Computed values

MS0 run on CdO (P63/mmc) finished: reflectance at 589 nm = 18.97 %, refractive index at 589 nm = 2.388, extinction coefficient at 589 nm = 0.557, refractive index at 193 nm = 2.014, extinction coefficient at 193 nm = 0.598; vs observed: CdO (Fm-3m): refractive index 2.49 (at 670.8 nm, 298 K)
PBEsol+DMFT run on BaRuN3 (Pmc2_1) finished: largest lasting moment of a d shell in the paramagnet = 0.099 μB, largest instantaneous moment of a d shell = 1.539 μB, mass enhancement of the quasiparticles = 1.120
GGA-PBEsol run on Sr3MoO6 (C2/m) finished: volume = 15 Å³/atom
PET-OMat-S (machine-learned potential) run on V15Fe (Cmmm) finished: shear modulus (Hill average) = 21.47 GPa, Young's modulus (Hill average) = 61.88 GPa, Poisson's ratio (Hill average) = 0.441, longitudinal speed of sound in a polycrystal = 5.623 km/s, transverse speed of sound in a polycrystal = 1.823 km/s, elastic Debye temperature = 261.6 K; vs observed: V15Fe (alloy, Im-3m): shear modulus 51.7 GPa (ultrasonic pulse-echo)
GGA-PBEsol run on Ru2Co11NiZn2 (I4/mmm), -2% (001) biaxial strain finished: net magnetic moment = 0.7 μB/atom
HSE06+BSE run on NaInHfF6 (P312), +1% (10-10) biaxial strain finished: binding energy of the lowest direct exciton = 1.216 eV, energy of the lowest bright exciton = 4.407 eV, refractive index at 589 nm with excitons = 1.746
r²SCAN run on ScTe (P6_3/mmc), +1.5% biaxial strain in (10-10), no Poisson relaxation finished: mean distance to the nearest neighbour = 2.944 Å, shortest distance from Te to its first shell of neighbours = 2.925 Å, longest distance from Te to its first shell of neighbours = 3.015 Å
WC run on Y2FeAu (P4/mmm), +1.5% (001) biaxial strain finished: computed band gap = 0.0 eV
GGA-PBEsol run on FeCo4Si2 (R-3m) finished: formation energy = -0.4 eV/atom
SevenNet-0 (machine-learned potential) run on Fe3Pd3Pt2 (Pmmm) finished: shear modulus (Hill average) = 53.35 GPa, Young's modulus (Hill average) = 142.8 GPa, Poisson's ratio (Hill average) = 0.338, longitudinal speed of sound in a polycrystal = 4.120 km/s, transverse speed of sound in a polycrystal = 2.038 km/s, elastic Debye temperature = 281.4 K
HLE17 run on Y2BiO2 (I4/mmm), at 5 GPa finished: density of states within about 0.2 eV of the Fermi level = 0.127 states/eV per atom
r²SCAN run on β-Al2TiO5 (Cmcm), uniaxially strained by +1% along [001] finished: longest distance from O to its first shell of neighbours = 2.158 Å, mean transverse strain = -0.243 %
MS-PBEl run on SrHOCl (P6_3mc) finished: computed band gap = 5.7 eV
PBEsol+DMFT run on CsAgRuCl6 (P312) finished: largest lasting moment of a d shell in the paramagnet = 1.758 μB, largest instantaneous moment of a d shell = 2.132 μB
revM11 run on Rb2MgZn2S4 (C2/m) finished: computed band gap = 8.6 eV
HSE run on Ag2YGaGeO6 (C2), in the Ag2InGaGeO6 lattice finished: onset of strong absorption (10 per μm) = 5.094 eV, reflectance at 589 nm = 10.87 %, refractive index at 589 nm = 1.984, extinction coefficient at 589 nm = 0.000, refractive index at 193 nm = 2.182, extinction coefficient at 193 nm = 1.148